First-principles data

We ran rVV10 on monoclinic SnTiSe2Te2 [P2/m] and found that its a-axis lattice constant is 6.230 Å, its cell length b is 3.746 Å, its c is 7.239 Å, its theoretical density is 5.699 g cm⁻³, its mean nearest-neighbour distance is 2.725 Å and its β (conventional cell) is 90.76 °.
We ran DFT-r2SCAN on trigonal ordered Cd0.375Zn0.625S0.5Se0.5 [P3m1] (pressure: 4 GPa) and found that its computed VBM–CBM gap is 1.35 eV.
We ran MACE-MPA-0 (machine-learned potential) on MoPt5 [P-62m] and found that its ΔHf is -0.20 eV per atom.
When monoclinic SnCd2S3 [C2/m] (C2/m-ordered) is calculated with MACE-MPA-0 (machine-learned potential), the ΔHf is -0.47 eV per atom.
When La2Pd4Pt2Ga [C2/m] is calculated with DFT-r2SCAN, the ΔHf is -0.93 eV per atom.
When Fe2Co [I4/mmm] is calculated with DFT-PBEsol, the theoretical density is 8.550 g cm⁻³, the mean nearest-neighbour distance is 2.424 Å, the a-axis lattice constant is 2.797 Å, the c is 8.472 Å and the mean bond length between the Co site and its 12 nearest neighbours is 2.549 Å.
We ran MACE-MPA-0 (machine-learned potential) on tetragonal SnFeNa2Se4 [I-4] (remark: not the ground state) and found that its V/N is 28.8 A^3/atom.
When tetragonal In4NAs2Sb [P-4m2] is calculated with WC (remark: doubtful: it includes the strain energy of another functional's geometry), the ΔHf is 0.05 eV per atom.
When keatite (silicon dioxide) (ε_[001] = +1.5%, uniaxial) is calculated with CHGNet 0.3.0 (machine-learned potential), the V/N is 14.8 A^3/atom. When unstrained SiO2 (P41212) is measured, the volume is 13.34 Å³/atom (diffraction).
When orthorhombic AlB4N5 [Imm2] is calculated with DFT-r2SCAN (remark: doubtful), the mh* (harmonic average over directions) is 0.746 m0.
We ran MACE-MPA-0 (machine-learned potential) on Hf2SeS [P-3m1] and found that its lowest zone-centre optic mode frequency (negative when imaginary) is 36.01 cm⁻¹.
We ran rev-vdW-DF2 on tetragonal manganese(II) telluride (MnTe) [P4/nmm] (remark: not the ground state) and found that its magnetic moment is 0.79 Bohr magnetons per atom.
When MnRh2WO8 [Cmmm] is calculated with DFT (LDA), the magnetic moment is 0.20 Bohr magnetons per atom.
When tetragonal ordered PbGe0.5Si0.5P2 [I-4] is calculated with SCAN+rVV10, the ΔHf is 0.05 eV per atom.
We ran SevenNet-0 (machine-learned potential) on TiMnIr6 [P-6m2] and found that its lowest zone-centre optic mode frequency (negative when imaginary) is 26.13 cm⁻¹.
When Sr2RuAlO6 [Fm-3m] is calculated with DFT-PBEsol (remark: not the ground state), the reflectivity at 589 nm is 33.90 %, the optical constant n at 589 nm is 2.917, the absorption index k at 589 nm is 1.520, the optical constant n at 193 nm is 2.313 and the absorption index k at 193 nm is 0.642.
When tetragonal InPt5Ge [P4/mmm] is calculated with PET-OMAD-S (machine-learned potential), the VRH shear modulus G is 67.17 GPa, the modulus of elasticity (Hill average) is 181.5 GPa, the C11 is 270.5 GPa, the C12 is 178.7 GPa, the C13 is 165.6 GPa and the C33 is 268.5 GPa.
We ran DFT-r2SCAN on Zr4HfAlN6 [C2/m] and found that its shortest Zr–neighbor distance in the first coordination shell is 2.042 Å and its largest Zr–ligand distance in the first coordination shell is 2.499 Å.
We ran MEAM (force field) on Ti2Pt3 [Cmcm] and found that its V/N is 15.6 A^3/atom.
We ran optPBE-vdW on cubic AlFeRuMn [F-43m] (remark: not the ground state) and found that its V/N is 12.5 A^3/atom.
When Mn6GaGe [P4/mmm] (+2% biaxial strain in the (100) plane) is calculated with TM, the computed VBM–CBM gap is 0.00 eV.
When a 2D slab of antimony(III) sulfide (Sb2S3) (-1.6% uniaxial strain along the shortest lattice vector) is calculated with PBEsol+D3, the electron affinity (EA) is 4.12 eV.
We ran DFT-r2SCAN on triclinic Li2Pt2La4In7Mg [P1] ((001)-plane biaxial strain: -1.5%) (remark: doubtful) and found that its shortest Li–neighbor distance in the first coordination shell is 2.742 Å.
When monoclinic Bi4Sc2Ba3 [C2/m] (+1.5% biaxial strain parallel to (100), zero out-of-plane strain) is calculated with DFT-PBEsol (remark: doubtful: the gap is so narrow that the bands may be inverted), the mh* (harmonic average over directions) is 0.386 m0.
We ran DFT-PBEsol on Fe5Sn [P4/mmm] (remark: without LO-TO splitting) and found that its highest-frequency Γ mode without LO–TO splitting is 300 cm⁻¹.
We ran DFT (LDA) on Ag3SeH [Pm-3m] and found that its compression modulus is 119 GPa.
When hexagonal CoCuNb [P63/mmc] is calculated with DFT-r2SCAN, the electronic DOS in a window of about ±0.2 eV centered on the Fermi energy is 0.675 states/eV per atom.
When rhombohedral In4BAs3Sb2 [R3m] ((11-20)-plane biaxial strain: +1.5%) is calculated with BEEF-vdW, the computed VBM–CBM gap is 0.00 eV.
We ran HSE06+D3 on SbSe2 [C2/m] and found that its V/N is 28.5 A^3/atom.
When triclinic MnCuO2 [P-1] (+2% [100] uniaxial strain, lateral dimensions fixed) is calculated with DFT-PBEsol, the magnetic moment is 0.00 Bohr magnetons per atom.
When zeta′-SnAu5 ((11-20)-plane biaxial strain: -4.5%) is calculated with DFT-r2SCAN (remark: doubtful), the ΔE vs. the undeformed cell is 19.25 meV/atom and the average in-plane normal stress (+ tensile, − compressive) is -1.928 GPa.
When NaRhAs [P213] (on the lattice of SrRhAs) is calculated with DFT-HSE06, the electronic DOS in a window of about ±0.4 eV centered on the Fermi energy is 0.473 states/eV per atom.